Computed values

formula & symmetry & case & functional & remark & result & experiment \\
\hline
Ga2AlP2As & I-4m2 & at 4 GPa & PET-OMat-S (machine-learned potential) & - & average lattice thermal conductivity at 300 K 28.05 W/(m K); in-plane (⊥ c) lattice thermal conductivity at 300 K 30.85 W/(m K); orientation-averaged phonon thermal conductivity at 300 K for isotopically pure material 28.47 W/(m K) & - \\
AgAlC$_4$N$_4$ & #215 & - & HSE06 hybrid DFT & - & theoretical direct band gap 5.590 eV & - \\
IrPtCuGa & #216 & - & DFT-LDA & - & electronic DOS in a window of about ±0.2 eV centered on the Fermi energy 0.340 states/eV per atom; ⟨v$_F$⟩ 6.225 10⁵ m/s & - \\
Cd2Sb2O7 & C2/m & - & SevenNet-0 (machine-learned potential) & without LO-TO splitting & highest phonon wavenumber at q = 0 (without LO–TO splitting) 786 cm^-1 & - \\
MgAgAs & #129 & - & r2SCAN meta-GGA & without LO-TO splitting & highest phonon wavenumber at q = 0 (without LO–TO splitting) 239 cm^-1 & - \\
Zr$_2$FeIn & #123 & - & HSE06 hybrid DFT & doubtful: it relaxed to a cell whose proportions differ from the given one's by over 8% & volume per atom 19.8 Å^3/atom & - \\
Sn$_2$PbSi & #156 & - & DFT-LDA & - & theoretical VBM–CBM gap 0.00 eV & - \\
ScNbMoGa & #99 & +0.5% (110) biaxial strain & HISS & without LO-TO splitting & highest phonon wavenumber at q = 0 (without LO–TO splitting) 290 cm^-1 & - \\
ZrAs & #186 & - & DFT-LDA & - & electronic DOS in a window of about ±0.2 eV centered on the Fermi energy 1.725 states/eV per atom; ⟨v$_F$⟩ 1.674 10⁵ m/s; energy difference ΔE with respect to the P63/mmc phase 900.0 meV per atom & - \\
LaTi2CoPd & I4mm & - & MS-B86bl & - & volume per atom 19.1 Å^3/atom & - \\
NiP2 & P21/c & - & SCAN & doubtful: it includes the strain energy of another functional's geometry & energy difference ΔE vs. the pyrite-type (Pa-3) polymorph 114.6 meV per atom & - \\
half-Heusler LiZnP & - & - & DFT (PBEsol) & - & volume per atom 15.2 Å^3/atom & volume = 16.08 Å³/atom (diffraction) \\